DFT results

At the optB88-vdW level, Ti7SiC8 (space group P3m1) shows a density of states within about 0.4 eV of the Fermi energy of 0.487 states/eV per atom.

At the PET-OMat-S (machine-learned potential) level, AlCu (space group P63/mmc) shows an average volume per atom of 15.5 Å³ per atom. Experimentally, AlCu (C2/m) has a volume of 14.03 Å³/atom (diffraction).

According to rigid-ion Morse (force field), Sr2CaTi3O9 (space group Cmmm) (+2% uniaxial strain along [010]) has an E_strained − E_unstrained of 3.646 meV atom⁻¹ and a uniaxial stress (+ tensile, − compressive) of 4.894 GPa.

According to CHGNet 0.3.0 (machine-learned potential), CuPt-ordered In2AsSb (+0.75% biaxial strain in the (10-10) plane) has an E_strained − E_unstrained of 0.028 meV atom⁻¹ and a ⟨σ∥⟩ (tension positive) of -0.006 GPa.

At the DFT-PBEsol level, epsilon-zirconium dihydride shows a bulk modulus B of 141 GPa. As measured, it has a bulk modulus of 119 GPa (body-centred tetragonal, powder, synchrotron X-ray diffraction in diamond anvil cell).

According to PET-MAD-S 1.6 (machine-learned potential), Ta6CN5 (space group P2/m) has an enthalpy of formation of -0.99 eV/atom.

According to DFT (LDA), CdSnTe2 (space group Cmmm) (+3% shear strain between [010] and [001]) has an E_strained − E_unstrained of 1.345 meV atom⁻¹ and a tangential stress of 0.510 GPa.

At the DFT-r2SCAN level, SrTiNi2Zn (space group Amm2) (+2% biaxial strain in the (001) plane, other dimensions held) shows an average distance from each atom to its closest neighbor of 2.493 Å, a shortest Sr–X distance (X in the first shell) of 3.052 Å and a largest Sr–ligand distance in the first coordination shell of 3.376 Å.

At the DFT (LDA) level, MoWCr2N2 (space group P4mm) shows a density of states within about 0.2 eV of the Fermi energy of 0.547 states/eV per atom.

According to DFT-PBEsol, VWN2 (space group Pmm2) has an a-axis lattice constant of 2.745 Å, a cell parameter along the b axis of 2.801 Å, a unit-cell edge length c of 4.824 Å, a density ρ of 11.76 g/cm^3, an average distance from each atom to its closest neighbor of 2.106 Å and a shortest V–X distance (X in the first shell) of 2.101 Å.

At the DFT-PBE level, KBiHf2O6 (space group Amm2) (remark: doubtful) shows an electron effective mass m* of 1.15 m0.

At the EAM (force field) level, AgCuAl2 (space group P-6m2) (-1.5% biaxial strain in the (0001) plane) (remark: doubtful: it relaxed to a cell whose proportions differ from the given one's by over 8%) shows an E_strained − E_unstrained of 4.421 meV atom⁻¹ and a ⟨σ∥⟩ (tension positive) of -3.086 GPa.

At the optB88-vdW level, 3R-tantalum disulfide (started as R3m (form 1)) (remark: doubtful: it includes the strain energy of another functional's geometry) shows an enthalpy of formation of -1.28 eV/atom. Experimentally, TaS2 (hexagonal) has a formation enthalpy of -354 kJ/mol (298 K).

At the vdW-DF-cx level, Mo4SSe4Te3 (space group P3m1) (remark: doubtful: it includes the strain energy of another functional's geometry) shows an enthalpy of formation of -0.51 eV/atom.

According to MACE-MPA-0 (machine-learned potential), Pb2ZrNbO6 (space group P4mm) has a lowest optical phonon frequency at Γ (imaginary shown as negative) of 20.80 cm-1.

At the DFT-PBEsol level, tetragonal PTO (+2% biaxial strain in the (001) plane) shows a harmonic mean of the directional hole effective masses of 0.483 m0.